Q: What does r2SCAN+D4 give for perovskite holmium orthocobaltite (remark: 4f levels left out)?
A: The theoretical smallest direct band-gap energy E_g,dir is 1.06 eV.

Q: What does DFT (r2SCAN) give for K2EuSiSe5 [#14]?
A: The average volume per atom is 29 A^3/atom.
Experiment gives it a volume of 28.44 Å³/atom (171 K, diffraction).

Q: What does OFR2 give for alpha-titanium aluminium carbide 312?
A: The average volume per atom is 13 A^3/atom.

Task: estimate the optB86b-vdW result for spinel cobaltosic oxide.
Answer: theoretical band gap 0.3 eV